- CsTlSe [C2/m]: DFT (r2SCAN) effective mass of electrons 0.54 m₀
- Sr6S5Se [C2/m], +2.25% biaxial strain in the (001) plane: hybrid DFT (HSE06) frequency of the lowest Γ-point optical mode (negative values denote imaginary frequencies) 89.88 cm-1
- InAl₃PAs₃ [Pmm2]: DFT (r2SCAN) (remark: without LO-TO splitting) maximum zone-center phonon frequency (no LO-TO splitting) 420 cm-1
- TaNO [C2/m], -2.4% biaxial strain in the (001) plane, other dimensions held: DD-r2SCANH calculated VBM–CBM gap 3.69 eV [experimental value: unstrained TaNO (C2/m): optical gap = 2.15 eV (roughly, at an unstated temperature)]
- IrAgTe₄ [P2/m], at 1 GPa: hybrid DFT (HSE06) calculated VBM–CBM gap 0.00 eV
- PdPt₂Bi₂ [R3̄m]: DFT-PBEsol average volume per atom 20.9 Å3/atom
- Ag₃AsSe₄ [P4̄3m], -1.6% biaxial strain in the (111) plane: DFT-PBEsol electronic density of states near the Fermi level (within about 0.2 eV) 0.470 states/eV per atom, ΔE vs. the undeformed cell 2.870 meV per atom, mean in-plane stress σ∥ (positive = tensile) -1.134 GPa
- Sr₂PdH₄ [I4/mmm], on the lattice of Ba2PdH4: hybrid DFT (HSE06) calculated lowest direct band-gap energy E_dir 1.831 eV